Li2TiTeO6 [Fm-3m, No. 225] / DD-r2SCANH / computed minimum direct energy gap: 4.317 eV / median optical excitation energy: 9.880 eV [observed: Li2TiTeO6 (Pnn2): band gap = 3.67 eV]
ordered Ga0.8Al0.2As0.4P0.6 [Imm2, No. 44] / evGW0@r2SCAN / computed minimum direct energy gap: 2.246 eV
ordered Mg0.25Hg0.125Zn0.625Se [P3m1, No. 156], +1.5% uniaxial strain along [11-20] / HSE06 / computed minimum direct energy gap: 1.478 eV / strain energy: 1.086 meV/atom / longitudinal stress in uniaxial tension (+) or compression (−): 0.937 GPa
corderoite (Hg3S2Cl2) [I213] / PBEsol+D3(BJ) / computed minimum direct energy gap: 1.949 eV [observed: optical gap = 3.2 eV]